cubic Tl3RuF6 in Fm-3m by DFT (PBEsol) -> N(E) within ~0.2 eV of E_F 0.749 states/eV per atom, spin polarization ratio near the Fermi energy -99.99 %, largest local spin magnetic moment μ_spin 0.858 μ_B
2H-zinc(II) sulfide, wurtzite starting geometry by DFT (PBEsol) -> calculated bandgap 1.95 eV; vs measured: band gap = 3.91 eV (2H, 2 K, gap at Gamma)
hexagonal indium monotelluride in P63/mmc by PBEsol0 -> calculated direct gap E_g,dir 1.470 eV; vs measured: InTe (P63/mmc): band gap = 2.1 eV (film, 1 layer, scanning tunnelling spectroscopy)
Pt2SSe3 in P21/m by DFT-LDA -> N(E) within ~0.4 eV of E_F 0.294 states/eV per atom, total-energy difference E − E(ordered P2/m) -1.969 meV per atom
CaZnBiF in P4/nmm by r2SCAN meta-GGA -> harmonic mean of the directional hole effective masses 0.320 m₀
hexagonal Sn4AlInN2 in P-6m2 by PET-OMAD-S (machine-learned potential) -> E_f 0.27 eV/atom
trigonal Ta5VC6 in P-3m1, [11-20] axis strained by +3%, remaining dimensions unchanged by vdW-DF-cx -> N(E) within ~0.4 eV of E_F 0.381 states/eV per atom
HfTi4N5 in R-3m by r²SCAN+D3(BJ) -> calculated bandgap 0.00 eV
Ti3C2Si MAX phase by DFT (PBE) -> mean atomic volume 12.1 Å³/atom; vs measured: volume = 11.96 Å³/atom (diffraction)
monoclinic GaAlAs2 in Cm, under biaxial strain of +2% in the (001) plane by r2SCAN meta-GGA -> mean atomic volume 23.4 Å³/atom
orthorhombic Pb3SnTi2O9 in Cmmm, at p = 1.5 GPa by r2SCAN meta-GGA -> longest Sn bond length in the first coordination shell 2.052 Å, relative change in volume ΔV/V_0 -0.826 %
zinc-blende InAs in F-43m, +1.5% uniaxial strain along [111] by GFN1-xTB (tight binding) (remark: without LO-TO splitting) -> top zone-centre optical mode 226 cm-1; vs measured: unstrained InAs (F-43m): highest zone-centre phonon = 214.8 cm⁻¹
dhcp lanthanum, initial structure: P63/mmc by DFT (PBEsol) -> N(E) within ~0.2 eV of E_F 1.525 states/eV per atom, structural energy difference ΔE relative to the bcc phase -142.9 meV per atom
orthorhombic TiPtSi2 in Pmn21 by DFT (PBEsol) -> lattice constant a 3.544 Å, length of lattice vector b 5.459 Å, unit-cell edge length c 6.227 Å, mass per unit volume 8.246 g/cm^3, ⟨d_NN⟩ 2.507 Å
tetragonal Sr2ZrRuO6 in P4/mcc by DFT (PBE) -> N(E) within ~0.4 eV of E_F 0.272 states/eV per atom, spin polarization ratio near the Fermi energy -52.16 %, largest local spin magnetic moment μ_spin 1.402 μ_B, total-energy difference E − E(ordered I4/m) 20.92 meV per atom
orthorhombic Al4PAs3 in Pmm2 by DFT-LDA -> calculated bandgap 1.35 eV